DFT results

HSE06 run on CaO, [110] axis strained by +3%, remaining dimensions unchanged finished: theoretical bandgap = 5.2 eV [measured: unstrained CaO (Fm-3m): optical gap = 6.9 eV (at an unstated temperature)]
PBEsol run on Cu2HgSiSe4 (I-42m, no. 121) finished: polycrystalline shear modulus in the Voigt-Reuss-Hill approximation = 24.72 GPa, polycrystalline Young's modulus (Hill) = 66.27 GPa, C11 = 91.71 GPa, C12 = 59.96 GPa, C13 = 59.04 GPa, C33 = 84.01 GPa
PBEsol run on LiLa2C3O9F (P-6m2) finished: polycrystalline shear modulus in the Voigt-Reuss-Hill approximation = 34.94 GPa, polycrystalline Young's modulus (Hill) = 93.67 GPa, C11 = 169.2 GPa, C12 = 91.70 GPa, C13 = 45.22 GPa
GFN1-xTB (tight binding) run on TiSi5C6 (R3, no. 146) (remark: without LO-TO splitting) finished: top zone-centre optical mode = 724 1/cm
BLYP run on MgIrCuGa (F-43m) finished: ΔE_f = -0.3 eV per atom
rSCAN run on SnPbSi6 (P-42m, no. 111) finished: volume = 24 Å³/atom
HISS run on Ta4GaSi (I422), on the lattice of Zr4GaSi finished: theoretical bandgap = 0.0 eV
HSE06 run on La2AgIn3 (P3m1, no. 156) (remark: without LO-TO splitting) finished: top zone-centre optical mode = 157 1/cm